Calculated properties

Sn2V2S7Se in P3m1 (+1% uniaxial strain along [11-20]) was studied in PBE+D3(BJ), where its cell parameter a equals 3.499 Å, its c-axis length equals 22.51 Å, its mass per unit volume equals 4.447 g/cm³, its ⟨d_NN⟩ equals 2.467 Å, its minimum distance from Sn to its nearest neighbors equals 2.535 Å and its maximum distance from Sn to its first-shell neighbors equals 2.545 Å.

ordered WSe0.25Te1.75 in P3m1 was studied in hybrid DFT (HSE06), where its calculated E_g^dir equals 0.831 eV.

Within GW (G₀W₀@PBEsol), ordered Hf0.25Ti0.75O2 in C2/m is found to have a calculated VBM–CBM gap of 3.36 eV.

AlMg7 in P-6m2 was studied in vdW-DF-cx, where its density of electronic states g(E) within roughly 0.2 eV on either side of the Fermi level equals 0.410 states/eV per atom.

Within DFT (LDA), Sr2ZrRuO6 in P4/mbm (+2% uniaxial strain along [110]) is found to have a density of electronic states g(E) within roughly 0.4 eV on either side of the Fermi level of 0.374 states/eV per atom, a strain energy per atom of 3.229 meV per atom and a σ_uniaxial (tensile > 0) of 4.280 GPa.

Sn2W2S3Se5 in P3m1 was studied in DFT (LDA), where its density of electronic states g(E) within roughly 0.4 eV on either side of the Fermi level equals 0.222 states/eV per atom.

Within PET-OMat-S (machine-learned potential), ZnPbS2 in P3m1 is found to have a stiffness matrix element C11 of 65.97 GPa, a stiffness matrix element C12 of 26.68 GPa, a stiffness matrix element C13 of 19.00 GPa, a stiffness matrix element C33 of 46.73 GPa and a stiffness matrix element C44 of -12.62 GPa.

iron (Fe) in Fm-3m was studied in PET-OMat-S (machine-learned potential), where its polycrystalline longitudinal elastic wave velocity v_l equals 5.185 km/s, its v_t (polycrystal) equals 3.335 km/s and its Debye temperature Θ_D from the average sound velocity equals 500.6 K. As measured, Fe (Im-3m) has a transverse speed of sound of 3.23 km/s (293 K, isotropic solid). As measured, Fe (bcc, Im-3m) has a longitudinal speed of sound of 5912 m/s, or 5.912 km/s (polycrystal). As measured, Fe (phase not stated) has a Debye temperature of 470 K (low temperature limit).

Within rev-vdW-DF2, FeAuOS in R3m (+2.4% biaxial strain in the (0001) plane) is found to have a net magnetization of 0.50 μB/atom.

platinum silicide (PtSi) in P213 was studied in r2SCAN+SOC, where its density of electronic states g(E) within roughly 0.2 eV on either side of the Fermi level equals 0.221 states/eV per atom.

Within GFN1-xTB (tight binding), ordered Sn0.2Si0.8C in P3m1 (+0.75% biaxial strain in the (0001) plane) is found to have a directional harmonic mean hole mass ⟨1/m_h*⟩⁻¹ of 1.163 m0, a strain energy per atom of 1.981 meV per atom and an average in-plane normal stress (+ tensile, − compressive) of 3.587 GPa.

Within hybrid DFT (HSE06), magnesium antimonate (MgSb2O6) in Cmmm is found to have a calculated VBM–CBM gap of 2.16 eV. Experiment gives MgSb2O6 (P42/mnm) an optical gap of 4.3 eV (powder, optical).